Computed values

We ran HSE06 on CsClF2 (space group I4/mcm) and found that its calculated least direct gap is 5.45 eV.
We ran HSE06 on CuBe2AlSe4 (space group Pc, #7) and found that its calculated least direct gap is 3.23 eV.
We ran r²SCAN+U on Li2Mg2V3F12 (space group P-31m) and found that its calculated least direct gap is 3.18 eV.
When orthorhombic LaFeO3 (space group Pnma) is calculated with r²SCAN+U, the calculated least direct gap is 2.69 eV.
We ran HSE06 on HfO2 (space group Pca21) and found that its calculated least direct gap is 6.34 eV. When HfO2 (monoclinic, P21/c) is measured, the smallest direct gap is 5.61 eV (powder, 300 K, diffuse reflectance).
When Mg2MnH7 (space group Fmm2, #42) is calculated with r²SCAN, the calculated least direct gap is 2.31 eV.
We ran HSE06 on Be3NbN3 (space group P63/mmc, #194) and found that its calculated least direct gap is 2.20 eV.
When BaGaSiH (space group P63/mmc, #194) is calculated with HSE06, the calculated least direct gap is 0.77 eV.
When CoMn(BO3)2 (space group R-3, #148) is calculated with r²SCAN+U, the calculated least direct gap is 1.96 eV.
We ran HSE06 on CsLi3Te2 (space group P-3m1) and found that its calculated least direct gap is 3.27 eV.
We ran HSE06 on Lu2BeO4 (space group Fddd, #70) and found that its calculated least direct gap is 5.09 eV.
When In3PH2Te3 (space group P1, #1) is calculated with HSE06, the calculated least direct gap is 2.56 eV.
We ran r²SCAN on Tl3CuF6 (space group C2/m, #12) and found that its calculated least direct gap is 0.73 eV.
When Cs2KBiBr6 (space group P-1, #2) is calculated with r²SCAN+rVV10, the calculated least direct gap is 3.93 eV.
We ran HSE06 on AgAlP2Se6 (space group C2, #5) and found that its calculated least direct gap is 2.30 eV.
We ran HSE06 on CsYS2 (space group P63/mmc) and found that its calculated least direct gap is 3.81 eV.